Calculated properties

formula & symmetry & case & functional & remark & result & experiment \\
\hline
HfVS$_{4}$ & - & two-dimensional structure & PBE & - & density of states within about 0.2 eV of the Fermi level 0.444 states/eV per atom; spin polarisation near the Fermi level 87.39 %; largest spin moment on one atom 1.025 μB & - \\
Pt2CuAl & P4/mmm & +1.5% uniaxial strain along [110] & LDA & doubtful & mean transverse strain -0.481 % & - \\
In$_{2}$O$_{3}$ & Pbcn & - & optB88-vdW & doubtful: it includes the strain energy of another functional's geometry & formation energy -1.8 eV/atom & In2O3 (Ia-3): formation enthalpy -925.8 kJ/mol, or -1.919 eV/atom (298 K, Kubaschewski thermochemical tables) \\
MnCoSn & P6$_{3}$/mmc & - & LDA & - & formation energy 0.1 eV/atom & - \\